Computed values

According to LDA, CsH (space group P6₃/mmc) has a volume of 27.2 Å³ per atom. Measurements on CsH (Fm-3m) find a volume of 32.40 Å³/atom (diffraction).

At the r²SCAN level, NaBaSr₃Ta₃O₁₂ (space group R3̄m) shows a volume of 13.6 Å³ per atom.